Simulation summary

Fe2CoNi5 (P2/m) by PET-OMat-S (machine-learned potential) => cell volume per atom 11.0 A^3/atom
Hg3Zn2S5 (Imm2) by r2SCAN meta-GGA => cell volume per atom 23.2 A^3/atom
rhombohedral AgCaSI (R-3m) by rVV10 (remark: without LO-TO splitting) => top zone-centre optical mode 268 cm-1
monoclinic cuprous iodide (C2/m) by evGW0@r2SCAN => calculated bandgap 2.87 eV; vs experiment: CuI (F-43m): band gap 2.9 eV (298 K, direct)
antiperovskite SnBa3O (Pm-3m) by PET-OMAD-S (machine-learned potential) => lowest Γ-point phonon frequency excluding acoustic modes (imaginary reported as negative) 35.51 cm-1
alpha-tin(II) sulfide, at p = 1.5 GPa by DFT (PBEsol) => cell volume per atom 22.5 A^3/atom; vs experiment: SnS (Pnma) at ambient pressure: volume 24.54 Å³/atom (diffraction)
orthorhombic BaClBr (Pnma) by r2SCAN+D3(BJ) (remark: without LO-TO splitting) => top zone-centre optical mode 165 cm-1
B1 barium monoxide, ε_[001] = +1.6%, uniaxial by rev-vdW-DF2 => strain energy 1.955 meV per atom, σ (uniaxial, tension positive) 1.730 GPa
tetragonal Pb3La6O2 (I4/mmm) by r2SCAN meta-GGA => mean density of states in a window of roughly ±0.4 eV centred on E_F 0.495 states/eV per atom
tetragonal ThHfCl8 (I-4m2) by CAM-B3LYP+SOC => lowest Γ-point phonon frequency excluding acoustic modes (imaginary reported as negative) 41.38 cm-1
monoclinic Sn2Zn2S3Se (Cm) by N12 => hole effective mass (harmonic mean over directions) 0.912 m₀
orthorhombic CdMgSSe (Pmm2), at p = 1 GPa by DFT (PBEsol) => cell volume per atom 24.9 A^3/atom
tetragonal SnAlAgS4 (I-4), +0.8% equibiaxial strain in (001) by DFT-LDA => strain energy 0.267 meV per atom, mean in-plane normal stress in the tension-positive convention 0.270 GPa
tetragonal Au3Ta2 (P4/nmm) by vdW-DF2 => enthalpy of formation 0.11 eV/atom
Sc2NiP (Amm2) by DFT (PBEsol) => enthalpy of formation -1.07 eV/atom
orthorhombic HfZnO3 (Amm2) by HSE06 hybrid DFT => calculated bandgap 4.05 eV
trigonal Al3Ga2InSe3S3 (P31m) by DFT-LDA => enthalpy of formation -0.71 eV/atom
rhombohedral Si3C (R3m), at p = 2.5 GPa by GFN1-xTB (tight binding) => cell volume per atom 15.9 A^3/atom
α-zinc diphosphide (P43212), ε_[001] = -2.25%, uniaxial by DFT (PBEsol) (remark: doubtful) => ε_∞ (isotropic average) 10.37, long-wavelength index of refraction (isotropic average) 3.221; vs experiment: unstrained ZnP2 (P41212): refractive index 3.28 (single crystal, at 632.8 nm, in the basal plane, 293 K)
MgCdHg2Se4 (I-42m) by DFT-LDA => bulk elastic modulus 57 GPa
rhombohedral MnCaSi2O6 (R-3), ε_[11-20] = -3%, uniaxial by PBEsol+SOC => total magnetic moment per atom 0.50 Bohr magnetons per atom
InGaSb2 (Pmm2) by HSE06 hybrid DFT => lowest Γ-point phonon frequency excluding acoustic modes (imaginary reported as negative) 31.55 cm-1
MgNbAl4 (F-43m) by TM => mean density of states in a window of roughly ±0.2 eV centred on E_F 0.747 states/eV per atom
zhangpeishanite (BaFCl), shear strain of +1.2% between the [001] and [110] directions by PET-MAD-S 1.6 (machine-learned potential) (remark: without LO-TO splitting) => top zone-centre optical mode 277 cm-1
monoclinic In2AgNaS2Te2 (C2) by r2SCAN meta-GGA => hole effective mass (harmonic mean over directions) 0.398 m₀
trigonal AlGa2PAs2 (P3m1), +1.5% equibiaxial strain in (0001) by GW (G0W0@r2SCAN) => calculated bandgap 2.01 eV
Be2SnSiAs4 (I-4), -1.6% biaxial strain in the (110) plane by HISS => calculated bandgap 1.55 eV
rhombohedral copper gallium disulfide (R-3m) by SCAN (remark: doubtful: it includes the strain energy of another functional's geometry) => enthalpy of formation -0.46 eV/atom
orthorhombic AuRb2Cl (Cmcm), ε_[010] = -2.4%, uniaxial by DFT (PBEsol) => calculated E_g^dir 0.259 eV
tetragonal Au3Ni (P4/mmm), -4.5% equibiaxial strain in (001) by r2SCAN meta-GGA => ε_zz (z normal to the (001) plane) 8.555 %
Ru2CoCu (R-3m) by HSE06 hybrid DFT => calculated bandgap 0.00 eV
Ta3V3N4 (P4mm) by PET-OMat-S (machine-learned potential) => enthalpy of formation -0.94 eV/atom